Simulation summary

compound, space group, case, functional, remark, result, expt.
Sb8S6TeSe5, No. 6, -, r²SCAN+D3(BJ), -, excess enthalpy over a mechanical mixture of P21/m Sb4S3Se3 and P21/m Sb4S3Te3 2.789 meV per atom; harmonic mean of the directional hole effective masses 1.132 mₑ, -
In3SbBi2, No. 156, "neutral Bi on the Sb site, simulation box of 24 atoms", PBEsol, -, average outward displacement of the defect's nearest neighbors 0.051 Å; largest displacement magnitude among host-lattice atoms 0.065 Å, -
Cd2Zn2S3Se, P3m1, "neutral Cd vacancy (site 1 of 2), 32-atom cell, from the pure elements", PBEsol, doubtful, formation enthalpy 3.66 eV, -
NbHfCN, No. 156, "W on the Nb site, 25% W substitution", revPBE, doubtful, DOS within ~0.4 eV of E_F 0.268 states/eV per atom, -
TiZnLa2O6, No. 148, "Hf on the La site, 1 in every 6 substituted", PBEsol, -, computed largest gap near E_F 2.996 eV; computed energy of the lowest unoccupied state relative to the highest occupied state 0.000 eV, "undoped TiZnLa2O6 (P21/c): band gap = 3.9 eV (powder, diffuse reflectance)"
LuNbO4, P21, "(001) surface, 10.7 Å film", LAK, -, ionization potential (IP) 4.09 eV, -
TiHfSi4(001) slab, No. 13, t_film = 9.0 Å, PBEsol, -, γ_surf 2.00 J m⁻², -
SnSi4C5, No. 160, "Al on the Si site (site 4 of 4), 1 in every 16 substituted", GFN1-xTB (tight binding), -, computed largest gap near E_F 1.924 eV; computed energy of the lowest unoccupied state relative to the highest occupied state 0.000 eV, -
TiCs2F6, No. 164, "O on the F site, 8.33% O substitution", PBEsol+U, -, net magnetic moment of the simulation cell (spin only) 1 Bohr magnetons; largest local spin magnetic moment μ_spin 0.715 Bohr magnetons, -
beta-HgS, No. 216, -, revPBE, -, mean atomic volume 27.9 Å3/atom, volume = 25.05 Å³/atom (diffraction)
H2InCrO4, Pm, "Sn substituting for In, 1 in 4", PBE, -, length of lattice vector a 4.531 Å; cell parameter along the b axis 3.173 Å; cell length c 5.175 Å; average distance from the impurity site to the 6 nearest atoms 2.239 Å; per-atom volume change ΔV/V_0 1.496 %, -
Y2ScInAlN5, Imm2, -, r2SCAN, -, average nearest-neighbor distance around Y (CN = 6) 2.361 Å, -
In3PSb2, P3m1, "Pb substituting for In (next to 4 Sb), 1 in 12", PBEsol, -, energy of substitution 0.89 eV, -
SnS, Pnma, "(010) surface, 6.0 Å film", PET-MAD-S 1.6 (machine-learned potential), -, γ_surf 0.52 J m⁻², -
Ni2PAs(010) slab, No. 12, t_film = 3.5 Å, RPBE, doubtful, DOS within ~0.2 eV of E_F 0.407 states/eV per atom, -
BiTlTe2(11-20) slab, No. 166, t_film = 11.2 Å, PBEsol, -, average nearest-neighbour interatomic distance 3.098 Å; vertical distance between the film's topmost and bottommost nuclei 8.984 Å; minimum nearest-neighbour distance 2.972 Å, -